First-principles data

compound  space group  method  volume [Å3/atom]  experimental value
MgPdZn2  F-43m  DFT-r2SCAN  15  -
Rh6Bi2As3  P-6m2  DFT-PBE  17  -
V-Mo-Zn-Sn compound V₄Mo₂ZnSn  Pmmm, No. 47  DFT-r2SCAN  15  -
CFLiO₃Sr  P6̄, No. 174  r2SCAN+rVV10  12  -
B₂CRu₂Th  I4/mmm, No. 139  DFT-r2SCAN  13  -
potassium iron selenide (KFeSe₂)  C2/m, No. 12  DFT-r2SCAN  29  -
BaSb2Te5  P4/mmm  DFT-r2SCAN  35  -
cesium lutetium fluoride (Cs₃LuF₆)  Fm3̄m, No. 225  DFT-r2SCAN  24  -
As₃BiRh₆Sb  P6̄m2, No. 187  DFT-r2SCAN  16  -
Zr2SnO5  P21/c  DFT-r2SCAN  14  -
Tl2PdCl4  P4/mmm  DFT-r2SCAN  31  volume = 31.39 Å³/atom (diffraction)
ScTiH3  R3m  DFT-r2SCAN  9  -
Na6H(CN2)2F  P-3m1  DFT-HSE06  14  -
Li-Zn compound LiZn₂  I4/mmm, No. 139  DFT-r2SCAN  14  -
Al₄CuSb₃Te₂  I4̄m2, No. 119  DFT-r2SCAN  29  -
potassium zirconium oxide (K₂ZrO₃)  C2/m, No. 12  DFT-r2SCAN  15  K2ZrO3 (Pnma): volume = 18.20 Å³/atom (diffraction)
potassium magnesium rhodium fluoride (KMgRhF₆)  Pna2₁, No. 33  rev-vdW-DF2  14  -
CaRhH7  Cm  DFT-r2SCAN  9  -
Zr2CuZn  Fm-3m  DFT-PBEsol  17  -
Hf-Ti-Tc compound HfTiTc  Cmcm, No. 63  DFT-r2SCAN  17  -
sodium iridium silicide (NaIr₂Si₂)  I4/mmm, No. 139  DFT-PBEsol  16  -
thorium palladium germanide (ThPd₂Ge₂)  P4/nmm, No. 129  DFT-r2SCAN  19  -
potassium silver cobalt fluoride (K₂AgCoF₆)  R3̄, No. 148  r2SCAN+rVV10  14  -
lithium aluminum tin arsenide (LiAlSn₂As₄)  I4̄, No. 82  r2SCAN+rVV10  25  -
Be2AlTe2Cl3  C2  r2SCAN+rVV10  25  -
KTe  Cmcm  r2SCAN+rVV10  41  KTe (P63/mmc): volume = 42.70 Å³/atom (diffraction)
P₂S  P3₁21, No. 152  optB86b-vdW  23  -
Chevrel LiMo₆S₈  -  DFT-PBEsol  18  -
cesium chromium oxide (Cs₂Cr₂O₇)  C2/m, No. 12  DFT-r2SCAN  20  -
thallium copper hafnium sulfide (TlCuHfS₃)  Cmcm, No. 63  r2SCAN+rVV10  21  -
Ge₂I₆NaRb  P1, No. 1  DFT-r2SCAN  40  -
epsilon-Fe₂O₃  -  r2SCAN+U  11  volume = 10.56 Å³/atom (diffraction)